Simulation summary

We ran r2SCAN on SiGeP₂O (#4) (biaxial ε_∥ = +1.5%, (010) plane) and found that its hole mass (harmonic mean over directions) is 0.857 m_e, its energy relative to the unstrained cell is 2.914 meV/atom and its mean in-plane stress, positive in tension is 1.743 GPa. When Li₄Cu₄PAs₃ (#38) is calculated with PBEsol, the energy of formation is -0.4 eV per atom. We ran PET-OMat-S (machine-learned potential) on HgZnSeTe (P3m1) (+3% biaxial strain in the (11-20) plane, other dimensions held) (remark: without LO-TO splitting) and found that its top optical phonon is 168 cm⁻¹. When LaYAl₂O₆ (#155) (+2.4% uniaxial strain parallel to [11-20]) is calculated with PBEsol (remark: doubtful: the cells may differ in a second way, such as a distortion that only some of them made, so their differences needn't come from the stated change), the hole mass (harmonic mean over directions) is 1.042 m_e and the energy relative to the unstrained cell is 4.586 meV/atom. We ran PBEsol on L12 ScAl3 (Pm-3m) (on the lattice of ScGa3) and found that its density of states within about 0.2 eV of the Fermi level is 0.305 states/eV per atom. We ran PBE on ordered Ga₀.₄Al₀.₆P (#119) (pressure: 6 GPa) (remark: without LO-TO splitting) and found that its top optical phonon is 489 cm⁻¹. As measured, MoN (hexagonal) has a density of 9.2 g/cm³ (298 K). When NiAs-type MoN (P63/mmc) is calculated with LDA, the lattice constant a is 2.820 Å, the lattice constant c is 5.612 Å, the density is 9.447 g/cm³, the mean distance to the nearest neighbour is 2.149 Å, the shortest distance from N to its first shell of neighbours is 2.149 Å and the longest distance from N to its first shell of neighbours is 2.149 Å. When a two-dimensional (2D) nanosheet of ordered Hf₀.₇₅Zr₀.₂₅Se₂ (biaxially strained in plane by +2.25%) is calculated with r2SCAN, the ionization potential is 6.2 eV. When Ca₃Zn₄As₄ (#71) is calculated with PBEsol, the lattice constant a is 3.998 Å, the lattice constant b is 8.202 Å, the lattice constant c is 13.37 Å, the density is 5.161 g/cm³, the mean distance to the nearest neighbour is 2.654 Å and the shortest distance from As to its first shell of neighbours is 2.496 Å. We ran PBEsol on LiMgAlF₆ (#149) and found that its elastic constant C33 is 147.4 GPa, its elastic constant C44 is 63.80 GPa, its Poisson's ratio (Hill average) is 0.247, its longitudinal speed of sound in a polycrystal is 7.146 km/s, its transverse speed of sound in a polycrystal is 4.144 km/s and its elastic Debye temperature is 638.9 K. In experiments on MgSiN2 (Pna21), the smallest direct gap is 6.35 eV (film, optical transmittance). We ran PBE on chalcopyrite MgSiN₂ and found that its computed smallest direct gap is 3.700 eV. We ran PBEsol on La4BiSb3 (Pm-3m) (remark: doubtful: it includes the strain energy of another functional's geometry) and found that its energy of formation is -1.2 eV per atom. We ran EAM (force field) on Ti₂WMoAl₁₂ (#123) (remark: doubtful: it relaxed to a cell whose proportions differ from the given one's by over 8%) and found that its elastic constant C44 is 28.92 GPa, its Poisson's ratio (Hill average) is 0.341, its longitudinal speed of sound in a polycrystal is 4.706 km/s, its transverse speed of sound in a polycrystal is 2.312 km/s and its elastic Debye temperature is 301.1 K. When AgCuIn₂Se₄ (#39) is calculated with PBEsol+D3(BJ) (remark: doubtful: it includes the strain energy of another functional's geometry), the energy of formation is -0.2 eV per atom. We ran PBE on Ag₅PBr₂ (#166) (remark: doubtful: it includes the strain energy of another functional's geometry) and found that its energy of formation is 0.0 eV per atom. Experiment gives unstrained Ni3Sn2S2 (R-3m) a volume of 16.25 Å³/atom (diffraction). When shandite-type Ni3Sn2S2 (R-3m) (+1% biaxial strain in the (11-20) plane) is calculated with vdW-DF2, the volume is 20 Å³ per atom. We ran PBEsol on BAlP2 (P-4m2) and found that its volume is 16 Å³ per atom. When BiAlSe₃ (#161) is calculated with PBE, the lowest optical phonon at the zone centre (negative if imaginary) is 48.12 cm⁻¹. We ran MACE-MPA-0 (machine-learned potential) on Al₃NPAs (#156) (biaxial ε_∥ = +1%, (0001) plane) (remark: without LO-TO splitting) and found that its top optical phonon is 658 cm⁻¹. Experimentally, Cu3N (Pm-3m) has a smallest direct gap of 2.21 eV (film, deposited in pure N2 at 3.5 Pa, Tauc plot). When anti-ReO3 Cu₃N (-1.2% uniaxial strain parallel to [001]) is calculated with HSE06, the computed smallest direct gap is 1.590 eV. We ran PBE on La₂ScTiO₆ (#123) (using the La₂ScAlO₆ cell parameters) and found that its density of states within about 0.2 eV of the Fermi level is 0.372 states/eV per atom. When Na₃Ca₂VO₆ (#70) is calculated with PBE+U, the volume is 12 Å³ per atom. We ran GLLB-SC on WMoSe₂Te₂ (#156) (pressure: 1.5 GPa) and found that its hole mass (harmonic mean over directions) is 1.006 m_e. When cubic perovskite CsCaBr₃ (#221) is calculated with PBE (remark: without LO-TO splitting), the top optical phonon is 182 cm⁻¹. We ran r2SCAN on TaSi₂ (#139) (using the ZrSi₂ cell parameters) and found that its density of states within about 0.2 eV of the Fermi level is 0.271 states/eV per atom and its mean Fermi velocity is 7.408 10⁵ m/s. When MgZnSnGeO₆ (#146) is calculated with PBEsol, the lattice constant a is 5.136 Å, the lattice constant c is 13.87 Å, the density is 5.925 g/cm³ and the mean distance to the nearest neighbour is 1.953 Å. When Ti₄VCN₄ (#160) (biaxial ε_∥ = +1.5%, (0001) plane) is calculated with GFN1-xTB (tight binding), the energy relative to the unstrained cell is 6.147 meV/atom and the mean in-plane stress, positive in tension is 6.618 GPa. When a two-dimensional (2D) nanosheet of SnO (biaxially strained in plane by +2.4%) is calculated with MACE-MPA-0 (machine-learned potential), the energy relative to the unstrained cell is 6.702 meV/atom and the mean in-plane stress, positive in tension is 1.172 N/m. When CdZnGa4O8 (F-43m) is calculated with vdW-DF-cx, the volume is 11 Å³ per atom. We ran LDA on Mn₅Co₃N₂ (#25) (remark: doubtful) and found that its longest distance from N to its first shell of neighbours is 1.850 Å. We ran r2SCAN on TaNb3C4 (Pmmm) (+3% uniaxial strain along [001]) and found that its longest distance from Nb to its first shell of neighbours is 2.279 Å and its mean transverse strain is -0.741 %. We ran PBEsol on RuSbS (#14) (+1.5% uniaxial strain parallel to [010]) and found that its hole mass (harmonic mean over directions) is 0.597 m_e, its energy relative to the unstrained cell is 3.490 meV/atom and its uniaxial stress, positive in tension is 4.189 GPa.